HSE06 run on tetragonal CuLi3S2 (space group #115) finished: calculated band gap Eg = 3.38 eV
r2SCAN, on the structure from r2SCAN+rVV10 run on triclinic potassium hexafluoroarsenate(V) (space group #2) finished: r2SCAN electronic dielectric constant ε∞ = 1.79
r2SCAN run on NdS (space group Fm-3m) finished: volume per atom = 23.8 A^3/atom [experiment: volume = 23.33 Å³/atom (diffraction)]
r2SCAN run on monoclinic ZnCdSrP2 (space group #11) finished: volume per atom = 22.2 A^3/atom
r2SCAN, for the best-conducting or the mean polarisation run on SrPd5 (space group P6/mmm) (remark: above a zero of ε1 at 0.94 eV that is too damped to count) finished: lowest plasmon energy (best-conducting or mean polarization) = 7.56 eV
r2SCAN+rVV10 run on hexagonal CaSrAs2 (space group #189) finished: theoretical density = 4.07 g/cc, formation energy with respect to competing phases = 0 meV atom⁻¹, atomization energy per atom = 3.86 eV/atom
r2SCAN run on Tl2CdAs2Te5 (space group P3m1) finished: theoretical density = 6.79 g/cc, formation energy with respect to competing phases = 50 meV atom⁻¹, atomization energy per atom = 2.42 eV/atom
r2SCAN, harmonic run on cubic CuLiO (space group #216) finished: min. optical phonon freq. at Γ (DFT-r2SCAN, neg. if imag.) = -125 1/cm, frequency of the top phonon branch at Γ at the r2SCAN level, ignoring LO-TO splitting = 371 1/cm, min. cell-doubling phonon freq. (r2SCAN, imaginary as negative) = -83 1/cm, frequency of the most unstable phonon mode from r2SCAN (negative, or 0 if all modes are stable) = -125 1/cm, maximum phonon frequency (r2SCAN) = 445 1/cm
PBEsol, at 300 K with vibrations run on cubic Th3Sb4 (space group #220) finished: V(300 K) from PBEsol including phonons = 29.19 A^3/atom [experiment: volume = 29.51 Å³/atom (diffraction)]
HSE06 run on orthorhombic Be2MgBr6 (space group #25) finished: calculated minimum direct band gap = 5.20 eV
isotropic Eliashberg theory in PBEsol run on SrGa2Si (space group Cmcm) finished: superconducting Tc within the isotropic approximation to Eliashberg theory = 0.3 K
r2SCAN run on hexagonal PtZr6Sb2 (space group #189) finished: calculated band gap Eg = 0.00 eV
r2SCAN run on hexagonal Sn2AuNi (space group #194) finished: volume per atom = 19.9 A^3/atom
HSE06 run on Cs2TlSbBr6 (space group Fm-3m) finished: net magnetization = 0.00 μB/atom
r2SCAN+D4 run on monoclinic BiYO2Cl2 (space group #11) finished: lowest optical phonon frequency at Γ = 79 1/cm, frequency of the highest optical mode at the Γ point (LO–TO splitting included) = 577 1/cm, minimum principal static dielectric constant εs,min = 8.31
PBEsol run on tetragonal CaGeSi (space group #109), wavelength: 300, thickness: 10 finished: C*ab = 8, solar absorptivity of a planar surface = 40 %, light transmittance τv for a 10-nm-thick layer = 34 %, bandwidth of hyperbolic dispersion = 0.00 eV